Compound  Space group  System  Method  Result  experimental value
trigonal Pb2SnSSe2  P-3m1  biaxial ε∥ = -1%, (10-10) plane  mBJ  calculated smallest direct gap 0.528 eV  -
cubic sodium gold oxide (Na3AuO)  Pm-3m  -  DFT-r2SCAN  calculated smallest direct gap 1.355 eV  -
cubic CuBC4N4  P-43m  -  MS2  calculated smallest direct gap 3.602 eV  -
tetragonal Cs2GeF2Cl4  I4/mmm  -  DFT-HSE06  calculated smallest direct gap 4.563 eV  -
AgCuIn2Te4  I-4  -  DFT-HSE06  calculated smallest direct gap 0.932 eV  -
NaSrAs  F-43m  -  r²SCANh  calculated smallest direct gap 2.394 eV  -
trigonal Li3YSc2S3Te3  P31m  biaxial ε∥ = +0.8%, (10-10) plane  DFT-HSE06  calculated smallest direct gap 2.451 eV; energy relative to the unstrained cell 0.844 meV/atom; mean in-plane stress, positive in tension 0.680 GPa  -
ZrPt3S3Se5  Pm  -  vdW-DF3-opt1  calculated smallest direct gap 0.467 eV  -
monoclinic strontium calcium sulfide (SrCa4S5)  C2/m  -  DFT-HSE06  calculated smallest direct gap 4.011 eV  -
SrB2Se4  Cccm  on the lattice of SrB2S4  TASK  calculated smallest direct gap 2.264 eV  -
tellurobismuthite (Bi2Te3)  -  uniaxial strain ∥ [11-20]: +3%  HSE06+D3(BJ)  calculated smallest direct gap 0.460 eV; energy relative to the unstrained cell 4.727 meV/atom; uniaxial stress, positive in tension 1.545 GPa  unstrained Bi2Te3 (R-3m): smallest direct gap 0.18 eV
orthorhombic Na3Br2Cl  Cmcm  -  TASK  calculated smallest direct gap 7.765 eV  -
cubic zinc tin fluoride (ZnSnF6)  Fm-3m  -  DFT-HSE06  calculated smallest direct gap 5.942 eV  -
tetragonal PbMg4SeTe4  I4/mmm  2 GPa  DFT-HSE06  calculated smallest direct gap 1.419 eV  -
rhombohedral sodium niobium selenide (NaNbSe3)  R-3  -  DFT-PBEsol  calculated smallest direct gap 1.048 eV  -
trigonal sodium lead iridium hydride (NaPbIrH6)  P3m1  -  DSH+SOC  calculated smallest direct gap 3.544 eV  -
wurtzite BP  P63mc  uniaxial strain ∥ [11-20]: +0.8%  CAM-B3LYP  calculated smallest direct gap 6.553 eV; energy relative to the unstrained cell 0.900 meV/atom; uniaxial stress, positive in tension 3.423 GPa  BP (F-43m): smallest direct gap 4.25 eV (film, photo- and electroreflectance)
rhombohedral cadmium indium oxide (Cd2In2O5)  R3m  -  mBJ  calculated smallest direct gap 1.944 eV  -
GaAl2BN4  P3m1  -  DFT-HSE06  calculated smallest direct gap 4.888 eV  -
wurtzite ZnS  -  shear strain of +3% between the [0001] and [11-20] directions  DFT-HSE06  calculated smallest direct gap 3.416 eV  unstrained ZnS (2H, P63mc): band gap 3.91 eV (2 K, gap at Gamma)
orthorhombic AgCNS  Pnnm  biaxial ε∥ = +1.5%, (001) plane  DFT-PBEsol  calculated smallest direct gap 2.094 eV  -
monoclinic Cs4Ca2Te3S  Cm  shear strain of +1.5% between the [001] and [010] directions  DFT (LDA)  calculated smallest direct gap 2.487 eV  -
monoclinic beryllium mercury zinc selenide (Be2HgZnSe4)  Cm  -  DFT-HSE06  calculated smallest direct gap 2.068 eV  -
rhombohedral silver zirconium chloride (Ag2ZrCl6)  R-3  biaxial ε∥ = -2%, (0001) plane  M08-SO  calculated smallest direct gap 6.993 eV  -
orthorhombic Li3SbSe2Te2  Cmm2  -  GAM  calculated smallest direct gap 1.029 eV  -
orthorhombic AlB2PAs2  Imm2  5 GPa  PBEsol+D3  calculated smallest direct gap 1.079 eV  -
RuO4  I-42m  at 3 GPa  rVV10  calculated smallest direct gap 2.106 eV  -
monoclinic copper phosphide (CuP2)  P21/c  -  DFT-HSE06  calculated smallest direct gap 1.588 eV  -
La3CuSnSe7  P63  -3% uniaxial strain along [11-20]  DFT-HSE06  calculated smallest direct gap 2.150 eV  -
monoclinic magnesium cadmium mercury sulfide (Mg3CdHg2S6)  C2/m  -  DFT-HSE06  calculated smallest direct gap 2.783 eV  -
tetragonal beryllium zinc oxide (BeZn3O4)  I-42m  -  DFT (LDA)  calculated smallest direct gap 1.724 eV  -
orthorhombic LaGeN2F  Cmcm  uniaxial strain ∥ [100]: -0.8%  DD-RSH-CAM  calculated smallest direct gap 3.354 eV  -